First-principles data

## tetragonal SrZnOsO4 (space group I4mm, No. 107)
r2SCAN results
average DOS within approximately ±0.2 eV of the Fermi level: 0.395 states/eV per atom

## orthorhombic Al3B5N8 (space group Pmm2, No. 25), at 1 GPa
r2SCAN results
remark: doubtful
directionally averaged hole effective mass (harmonic mean): 1.253 m_e

## trigonal ScInAlN3 (space group P3m1, No. 156)
PBEsol results
softest optical mode frequency at q = 0 (negative if unstable): 131.9 1/cm
orientationally averaged electronic relative permittivity εr,∞: 8.220
isotropically averaged refractive index n(λ → ∞): 2.867
birefringence (ne − no): -0.007

## trigonal MgZn2S2Se (space group P3m1, No. 156)
mBJ results
computed smallest direct gap: 3.286 eV

## tetragonal Cs2AuBiI6 (space group P4/mmm, No. 123)
SCAN results
remark: doubtful: it includes the strain energy of another functional's geometry
ΔHf: -0.98 eV atom⁻¹

## orthorhombic TaNb3CN3 (space group Pmm2, No. 25), +1% uniaxial strain along [001]
LAK results
volume per atom: 11.3 Å³/atom

## rutile VO2 (space group P42/mnm, No. 136)
PBEsol results
volume per atom: 9.7 Å³/atom
experiment: volume = 9.77 Å³/atom (diffraction)

## monoclinic Cd5S4Se (space group Cm, No. 8)
PBEsol results
computed band gap: 0.83 eV